{"formula": "CoAl3", "sg": "Pm-3m", "case": "Si substituting for Al, 1 in 24", "xc": "DFT (PBEsol)", "cell parameter a [Å]": 3.756, "average distance from the dopant site to its 12 nearest neighbors [Å]": 2.633, "volumetric strain based on volume per atom [%]": -0.538}
{"formula": "4H-ZnS", "sg": "P63mc", "case": "In substituting for Zn (site 1 of 2), 25% In", "xc": "DFT (PBE)", "cell parameter a [Å]": 3.896, "unit-cell parameter c [Å]": 13.60, "average distance from the dopant site to its 4 nearest neighbors [Å]": 2.684, "volumetric strain based on volume per atom [%]": 10.74}
{"formula": "SiGe", "sg": "P-6m2", "case": "Al substituting for Si, under +0.8% of biaxial strain in the (0001) plane, 6.25% Al", "xc": "r2SCAN meta-GGA", "cell parameter a [Å]": 3.938, "unit-cell parameter c [Å]": 6.474, "average distance from the dopant site to its 4 nearest neighbors [Å]": 2.454, "volumetric strain based on volume per atom [%]": 0.493}
{"formula": "triclinic HfZrN₂", "sg": "P-1, No. 2", "case": "Pb at the Zr position, site fraction 1/8", "xc": "r2SCAN meta-GGA", "cell parameter a [Å]": 3.243, "b [Å]": 5.614, "unit-cell parameter c [Å]": 5.670, "average distance from the dopant site to its 6 nearest neighbors [Å]": 2.486, "volumetric strain based on volume per atom [%]": 2.699}
{"formula": "orthorhombic HfTiSi₂", "sg": "Pmc2₁, No. 26", "xc": "DFT (PBEsol)", "cell parameter a [Å]": 3.689, "b [Å]": 5.098, "unit-cell parameter c [Å]": 6.676, "D_calc [g/cm3]": 7.473, "average nearest-neighbor distance [Å]": 2.517, "shortest nearest-neighbor distance [Å]": 2.414}
{"formula": "orthorhombic MoCr₂Si₆", "sg": "C222, No. 21", "case": "vanadium at the Mo position, site fraction 1/4", "xc": "DFT (PBE)", "cell parameter a [Å]": 4.506, "b [Å]": 7.759, "unit-cell parameter c [Å]": 6.422, "average distance from the dopant site to its 10 nearest neighbors [Å]": 2.540, "volumetric strain based on volume per atom [%]": -0.614}
{"formula": "ZrMoSe4", "sg": "P-6m2", "case": "Te substituting for Se (next to 3 Zr), 1 in 16", "xc": "r2SCAN+rVV10", "cell parameter a [Å]": 3.509, "unit-cell parameter c [Å]": 13.15, "average distance from the dopant site to its 3 nearest neighbors [Å]": 2.872, "volumetric strain based on volume per atom [%]": 1.675}
{"formula": "VMnAlB2", "sg": "Amm2", "xc": "DFT (PBEsol)", "cell parameter a [Å]": 2.934, "b [Å]": 2.914, "unit-cell parameter c [Å]": 11.02, "D_calc [g/cm3]": 5.445, "average nearest-neighbor distance [Å]": 2.016, "shortest nearest-neighbor distance [Å]": 1.746}
{"formula": "rhombohedral SnSi₅C₆", "sg": "R3, No. 146", "case": "In at the Si position (site 1 of 3), doped with 20% indium", "xc": "DFT (PBEsol)", "cell parameter a [Å]": 5.590, "unit-cell parameter c [Å]": 16.12, "average distance from the dopant site to its 4 nearest neighbors [Å]": 2.156, "volumetric strain based on volume per atom [%]": 8.216}
{"formula": "tetragonal Fe₂TeO₆", "sg": "P4₂/mnm, No. 136", "experimental value": "a = 4.601, c = 9.081 Å (powder, diffraction)", "xc": "DFT (PBE)", "remark": "not the ground state", "cell parameter a [Å]": 4.677, "unit-cell parameter c [Å]": 8.962}
{"formula": "monoclinic SnSi₃", "sg": "C2/m, No. 12", "case": "Al at the Sn position, site fraction 1/8", "xc": "DFT (PBE)", "cell parameter a [Å]": 15.23, "b [Å]": 3.928, "unit-cell parameter c [Å]": 7.058, "average distance from the dopant site to its 4 nearest neighbors [Å]": 2.517, "volumetric strain based on volume per atom [%]": -1.450}
{"formula": "rhombohedral MgZnSiGeO₆", "sg": "R3, No. 146", "case": "Ga at the Mg position, site fraction 1/4", "xc": "DFT (PBE)", "cell parameter a [Å]": 4.935, "unit-cell parameter c [Å]": 14.01, "average distance from the dopant site to its 6 nearest neighbors [Å]": 2.162, "volumetric strain based on volume per atom [%]": 1.788}
{"formula": "monoclinic LaYTa₂O₈", "sg": "C2, No. 5", "xc": "DFT (PBEsol)", "cell parameter a [Å]": 7.052, "b [Å]": 11.13, "unit-cell parameter c [Å]": 5.087}
{"formula": "Hf3TiC4", "sg": "Cmmm", "case": "Nb substituting for Hf (site 2 of 2), 8.33% Nb", "xc": "DFT (PBE)", "cell parameter a [Å]": 6.472, "b [Å]": 9.142, "unit-cell parameter c [Å]": 3.240, "average distance from the dopant site to its 6 nearest neighbors [Å]": 2.282, "volumetric strain based on volume per atom [%]": -0.782}
{"formula": "NiAs-type PtSn", "sg": "P6₃/mmc, No. 194", "case": "Ag at the Pt position, doped with 12.5% silver", "xc": "r2SCAN meta-GGA", "cell parameter a [Å]": 4.168, "unit-cell parameter c [Å]": 5.479, "average distance from the dopant site to its 8 nearest neighbors [Å]": 2.811, "volumetric strain based on volume per atom [%]": 1.288}
{"formula": "cubic Si₅C₃", "sg": "P-43m, No. 215", "xc": "DFT (PBE)", "cell parameter a [Å]": 4.671, "D_calc [g/cm3]": 2.875, "average nearest-neighbor distance [Å]": 2.000, "average distance d_avg from Si to the 4 nearest atoms [Å]": 2.061}
{"formula": "trigonal ZrSnS₄", "sg": "P-3m1, No. 164", "case": "Ti at the Zr position, site fraction 1/4", "xc": "r2SCAN+D3(BJ)", "cell parameter a [Å]": 3.637, "unit-cell parameter c [Å]": 11.73, "average distance from the dopant site to its 6 nearest neighbors [Å]": 2.460, "volumetric strain based on volume per atom [%]": -1.885}
{"formula": "trigonal Si₃Ge₂Sn", "sg": "P3m1, No. 156", "case": "Ga at the Si position (next to 1 Ge and 3 Si), site fraction 1/12", "xc": "DFT (PBEsol)", "cell parameter a [Å]": 4.030, "unit-cell parameter c [Å]": 9.946, "average distance from the dopant site to its 4 nearest neighbors [Å]": 2.442, "volumetric strain based on volume per atom [%]": 0.338}
{"formula": "trigonal WMoSe₂Te₂", "sg": "P3m1, No. 156", "case": "I at the Te position (next to 3 W), site fraction 1/8", "xc": "rev-vdW-DF2", "cell parameter a [Å]": 3.413, "unit-cell parameter c [Å]": 13.56, "average distance from the dopant site to its 3 nearest neighbors [Å]": 2.777, "volumetric strain based on volume per atom [%]": -0.484}
{"formula": "Heusler MnFe₂Al", "sg": "Fm-3m, No. 225", "case": "Zn at the Fe position, site fraction 1/16", "xc": "DFT (PBEsol)", "remark": "not the ground state", "cell parameter a [Å]": 5.622, "average distance from the dopant site to its 8 nearest neighbors [Å]": 2.470, "volumetric strain based on volume per atom [%]": 1.171}
{"formula": "hexagonal Mg₂Zr₃O₈", "sg": "P6₃mc, No. 186", "case": "Bi at the Zr position, site fraction 1/6", "xc": "DFT (PBE)", "cell parameter a [Å]": 6.471, "unit-cell parameter c [Å]": 9.449, "average distance from the dopant site to its 6 nearest neighbors [Å]": 2.250, "volumetric strain based on volume per atom [%]": 1.951}
{"formula": "trigonal In₅GaSe₅S", "sg": "P3m1, No. 156", "xc": "PBE+D3(BJ)", "cell parameter a [Å]": 3.958, "unit-cell parameter c [Å]": 24.52}
{"formula": "rhombohedral HfSiC₂", "sg": "R3m, No. 160", "xc": "DFT (PBEsol)", "cell parameter a [Å]": 3.281, "unit-cell parameter c [Å]": 16.68}
{"formula": "monoclinic Si₅C₄Ge", "sg": "Cm, No. 8", "xc": "DFT (PBEsol)", "cell parameter a [Å]": 10.76, "b [Å]": 3.155, "unit-cell parameter c [Å]": 8.003}